Computed values

With r2SCAN+rVV10, we obtain for Hf(TeO3)2 in Pa-3, No. 205 a bulk modulus B of 34 GPa. With r2SCAN+rVV10, we obtain for MoN2H2 in P63/mmc, No. 194 a bulk modulus B of 93 GPa. Calculations on MnZnAl2Sb2Te2 in R3m, No. 160 with r2SCAN+rVV10 yield a bulk modulus B of 52 GPa. Calculations on AgAlGe2As4 in I-4 with DFT-r2SCAN yield a bulk modulus B of 68 GPa. Calculations on B4CN2 in Imma, No. 74 with DFT-r2SCAN yield a bulk modulus B of 328 GPa. Calculations on IrPdIn2 in Fm-3m, No. 225 with DFT-r2SCAN yield a bulk modulus B of 164 GPa. Calculations on YSb3Se6 in P21/m, No. 11 with DFT-r2SCAN yield a bulk modulus B of 23 GPa. Calculations on Mn2Al3 in P4132, No. 213 with DFT-r2SCAN yield a bulk modulus B of 85 GPa. Calculations on Ba4PbBi2 in I-42d, No. 122 with DFT-r2SCAN yield a bulk modulus B of 25 GPa. Calculations on Cu5Te4 in Pmm2 with DFT-r2SCAN yield a bulk modulus B of 18 GPa. With DFT-r2SCAN, we obtain for skutterudite LaRu4P12 a bulk modulus B of 174 GPa. In the lab, it shows a bulk modulus of 172 GPa (powder, high-pressure synchrotron XRD). Calculations on Cd5Se4S in P3m1 with r2SCAN+rVV10 yield a bulk modulus B of 55 GPa.